First-principles data

Compound  Space group  Method  Volume [Å^3/atom]  experiment
Ge  P42/mnm  HSE06  26.1  Ge (Fd-3m): volume = 22.64 Å³/atom (298 K, diffraction)
Zr2TiS6  C2/m, monoclinic  PET-MAD-S 1.6+D3(BJ) (machine-learned potential)  21.5  -
Al4NPAs2  Pmm2  PBEsol  18.4  -
IrCo  P-6m2  PBEsol  12.5  -
Sc4CuAg5  Cmmm  SG4  18.2  -
HfZn3Al3  R-3m  HSE06  18.3  -
Sc6GeTe5  C2/m, monoclinic  PET-MAD-S 1.6 (machine-learned potential)  24.8  -
ordered In0.5Ga0.5As0.5Sb0.5  P2221, orthorhombic  PBEsol  28.4  -
AgCu2Sn4  R-3m, rhombohedral  PET-MAD-S 1.6 (machine-learned potential)  21.4  -
Ti3Nb3Ge2Si  P-62m, hexagonal  r2SCAN+SOC  16.2  -
UNI  P4/nmm, tetragonal  rVV10  24.5  volume = 24.43 Å³/atom (diffraction)
Mg4ZrAg5  P4/mmm, tetragonal  PBEsol  18.0  -
ordered GeS0.5Te0.5  P21/m, monoclinic  PBEsol  22.7  -
Cd4ZnS4Se  R3m  r2SCAN  24.8  -
germanium carbide  Cmc21, orthorhombic  r2SCAN  11.9  -
Ba4Ag2N  P21/m  r2SCAN  40.1  -